Crystal; Symmetry; Case; Functional; Result; measured
TlTaS3(010); #62; t_film = 5.2 Å; r2SCAN; calculated E_gap 1.54 eV; bulk TlTaS3 (chain structure of edge-sharing double octahedra, Pnma): band gap = 0.78 eV (powder, optical measurement)
CdZnO2; P3m1; (11-20) surface, 6.8 Å film; MACE-MPA-0 (machine-learned potential); surface energy 0.61 J/m2; -